DFT results

In the lab, CsNbB2O6 (Pmn21) shows a volume of 14.58 Å³/atom (diffraction). With r2SCAN+D3, we obtain for CsNbB2O6 [Pmn21] a volume of 14.6 Å³/atom.

When Ag5SbS4 (Cmc21) is measured, the volume is 20.80 Å³/atom (diffraction). Calculations on Ag5SbS4 [Cmc21] with r2SCAN0 yield a volume of 21.4 Å³/atom.

In the lab, WO2 (P21/c) shows a volume of 11.09 Å³/atom (diffraction). Calculations on monoclinic tungsten dioxide [P2<sub>1</sub>/c, No. 14] with revPBE yield a volume of 11.5 Å³/atom.

Calculations on Eu<sub>2</sub>ZnGe<sub>2</sub>OS<sub>6</sub> [P-42<sub>1</sub>m, No. 113] with revPBE yield a volume of 23.8 Å³/atom.

As measured, Zn3In2S6 (P3m1) has a volume of 22.29 Å³/atom (diffraction). With LDA, we obtain for Zn<sub>3</sub>In<sub>2</sub>S<sub>6</sub> [P3m1, No. 156] a volume of 20.4 Å³/atom.

Experimentally, Tl2Hg3Se4 (C2/c) has a volume of 27.26 Å³/atom (293 K, diffraction). Calculations on Tl<sub>2</sub>Hg<sub>3</sub>Se<sub>4</sub> [C2/c, No. 15] with vdW-DF-cx yield a volume of 27.2 Å³/atom.

Calculations on LiCu<sub>3</sub>TiS<sub>4</sub> [P-43m, No. 215] with HSE06 yield a volume of 18.7 Å³/atom.

Experiment gives Cd3P2 (Pn-3m) a volume of 22.25 Å³/atom (diffraction). Calculations on α-cadmium phosphide with PBEsol yield a volume of 23.1 Å³/atom.

In experiments on Co2MnSn (Fm-3m), the volume is 13.57 Å³/atom (diffraction). Calculations on full-Heusler Co<sub>2</sub>MnSn with RPBE yield a volume of 13.8 Å³/atom.

When CuI (F-43m) is measured, the volume is 27.74 Å³/atom (diffraction). With PBE, we obtain for γ-copper iodide a volume of 28.1 Å³/atom.

Experiment gives CePO4 (P21/c) a volume of 12.37 Å³/atom (diffraction). With rVV10, we obtain for monazite-type cerium(III) phosphate a volume of 12.9 Å³/atom.

When BiPS4 (Ibca) is measured, the volume is 24.13 Å³/atom (diffraction). Calculations on bismuth thiophosphate [Ibca, No. 73] with rev-vdW-DF2 yield a volume of 23.8 Å³/atom.

Measurements on NiNb2O6 (Pbcn) find a volume of 11.16 Å³/atom (diffraction). Calculations on columbite-type nickel niobate with r2SCANh yield a volume of 11.1 Å³/atom.

Calculations on Heusler Ni<sub>2</sub>TaAl with PBEsol yield a volume of 13.0 Å³/atom.

When Ba2B10O17 (P-1) is measured, the volume is 10.64 Å³/atom (296 K, diffraction). Calculations on Ba2B10O17 [P-1] with HSEsol (remark: it relaxed far from the starting structure) yield a volume of 10.6 Å³/atom.

In the lab, LiInS2 (Pna21) shows a volume of 22.43 Å³/atom (diffraction). With optB86b-vdW, we obtain for orthorhombic lithium indium sulfide a volume of 22.8 Å³/atom.

Experiment gives Sr(NO3)2 (Pa-3) a volume of 13.09 Å³/atom (diffraction). With BEEF-vdW, we obtain for Sr(NO3)2 [Pa-3] a volume of 14.1 Å³/atom.

Experiment gives Ti5Si3 (P63/mcm) a volume of 15.57 Å³/atom (diffraction). With optB86b-vdW, we obtain for hexagonal pentatitanium trisilicide a volume of 15.3 Å³/atom.

Experimentally, NiAl (Pm-3m) has a volume of 11.96 Å³/atom (diffraction). With RPBE, we obtain for β-nickel monoaluminide a volume of 12.4 Å³/atom.

Experimentally, HfPd3 (P63/mmc) has a volume of 15.57 Å³/atom (diffraction). With AM05, we obtain for D024 HfPd<sub>3</sub> [P6<sub>3</sub>/mmc, No. 194] a volume of 15.4 Å³/atom.

In experiments on CuSe3Br (Pmna), the volume is 24.80 Å³/atom (diffraction). Calculations on CuSe<sub>3</sub>Br [Pmna, No. 53] with PBE+D3 yield a volume of 24.2 Å³/atom.

In experiments on Cs2CuCl4 (Pnma), the volume is 32.85 Å³/atom (diffraction). With PBE, we obtain for cesium tetrachlorocuprate(II) [Pnma, No. 62] a volume of 35.2 Å³/atom.

Measurements on KIn(TeO3)2 (Pnma) find a volume of 16.01 Å³/atom (298 K, diffraction). With PBEsol, we obtain for KIn(TeO<sub>3</sub>)<sub>2</sub> [Pnma, No. 62] a volume of 15.9 Å³/atom.

Calculations on Heusler Ni<sub>2</sub>NbAl with r2SCAN yield a volume of 13.2 Å³/atom.